Computed values

When Bi3InS6 [R3m, No. 160] is calculated with HSE06 with spin-orbit coupling, the band gap by HSE06 with spin-orbit coupling is 0.81 eV.
We ran r²SCAN on Co [Im-3m, No. 229] and found that its volume is 11.0 Å³/atom. Experiment gives Co (Fm-3m) a volume of 11.13 Å³/atom (291 K, diffraction).
When Ba4PtO6 [R-3c] is calculated with r2SCAN0, the net moment is 0.00 μB/atom.
When ErRu2IrB2 [Cmmm] is calculated with r²SCAN, the volume is 13.0 Å³/atom.
When RaMg2(AsO4)2 [R-3, No. 148] is calculated with DD-r2SCANH with spin-orbit coupling, the computed band gap is 7.57 eV.
When ordered Sn0.125Ge0.875Te [R3m, No. 160] is calculated with r2SCAN+rVV10 (remark: without LO-TO splitting), the top optical phonon is 181 cm-1.
When Ba3Mg4Sn4 [Immm, No. 71] is calculated with r²SCAN, the energy of formation is -0.62 eV/atom.
We ran a calculation of effective masses (r2SCAN on HSE06's structure, without spin-orbit coupling) on TaSbO4 [Pnna, No. 52] and found that its distance from the electrons' edge to the other spin's is 0.00 eV, its electrons' distance to the next band at their edge is 0.01 eV, its holes' least distance to the next band, among the states near their edge is 0.00 eV, its hole mass in the lightest direction is 2.89 mₑ, its hole mass in the heaviest direction is 3.26 mₑ and its distance from the holes' edge to the other spin's is 0.00 eV.